DFT results

compound	space group	case	theory	remark	result	measured
FeCo2B4	Immm	-	PET-OMat-S (machine-learned potential)	-	lowest optical phonon at the zone centre (negative if imaginary) 115.6 cm⁻¹	-
Hg3Zn2Te5	Cm	-	PET-OMat-S (machine-learned potential)	-	volume 33.8 Å³ per atom	-
Zr3Te2	I4/mmm	(001) plane strained biaxially by +3%	PBEsol	-	density of states within about 0.2 eV of the Fermi level 0.592 states/eV per atom	-
CH4N2O	Pnma	-	r2SCAN+D3(BJ)	-	volume 7.9 Å³ per atom	-
SrRuTeO6	P312	-	MACE-MPA-0+D3(BJ) (machine-learned potential)	-	volume 14.4 Å³ per atom	-
UCoP2	I4/mmm	-	PET-OMat-S (machine-learned potential)	-	lowest optical phonon at the zone centre (negative if imaginary) 89.04 cm⁻¹	-
VBPO	P4/nmm	-	PBEsol	-	net magnetic moment 0.60 μB per atom	-
C24H10F24N10Ir2	P-1	-	rMGGAC	doubtful	mean electron effective mass 4.98 electron masses	-
Ag2HgSiSSe3	Cm	-	HSE06	-	onset of strong absorption (10 per μm) 2.602 eV; reflectance at 589 nm 22.15 %; refractive index at 589 nm 2.758; extinction coefficient at 589 nm 0.218; refractive index at 193 nm 2.052; extinction coefficient at 193 nm 1.234	-
Ni3PdPt4Pb4	I4mm	-	PET-OMat-S (machine-learned potential)	-	formation energy -0.03 eV per atom	-
Ba2UP2O10	C2/m	-	LDA+U	-	hole mass (harmonic mean over directions) 2.712 m_e	-
Ta3NbN5	Cm	-	r2SCAN	-	calculated band gap 0.00 eV	-
Nb6WFe	Amm2	on the lattice of V6WFe	PBEsol	-	mean distance to the nearest neighbour 2.528 Å; mean distance from the Nb site to its first shell of neighbours 2.634 Å	-
BaAgAsO4	P-42c	-	SevenNet-0+D3(BJ) (machine-learned potential)	-	lowest optical phonon at the zone centre (negative if imaginary) -53.20 cm⁻¹	-
C2Cl4N3P	Cmcm	(001) plane strained biaxially by +1%	HSE06+D3	-	longest distance from P to its first shell of neighbours 1.607 Å	-
Ti6Fe5Al	Immm	at 4 GPa	r2SCAN	-	longest distance from Fe to its first shell of neighbours 2.972 Å; change in volume -2.023 %	-
La3LuSc2O9	P3m1	-	HSE06	-	lattice constant a 3.714 Å; lattice constant c 17.59 Å; density 6.524 g/cm³; mean distance to the nearest neighbour 2.252 Å	-
NpAl2	Fd-3m	-	HSEsol	-	net magnetic moment 1.45 μB per atom	saturation moment per atom = 0.4033 μB (bulk magnetization)
MnFe2PtNi2	P4mm	+2% biaxial strain in the (001) plane	SCAN+rVV10	doubtful	net magnetic moment 0.00 μB per atom	-
FeCo4Pd2Pt3	Pmm2	at 10 GPa	PBEsol	-	density of states within about 0.2 eV of the Fermi level 1.036 states/eV per atom; spin polarisation near the Fermi level -63.72 %; largest spin moment on one atom 2.846 μB	-
AlHfTaO6	P4_2nm	cell parameters taken from AlGeTaO6	DD-r2SCANH	-	calculated smallest direct gap 5.254 eV	-
Ti2Nb2Ge3	R-3m	-	rMS-RPBEl	doubtful: the average over energy may be far from the value at the Fermi level itself, and can even change the other way	density of states within about 0.2 eV of the Fermi level 0.367 states/eV per atom	-
Ag2ZnSiSe2Te2	C2	-	HSE06	-	calculated band gap 1.22 eV	-
Pt5S8Se2	P-3m1	-	HSE06+D3	-	calculated smallest direct gap 1.565 eV	-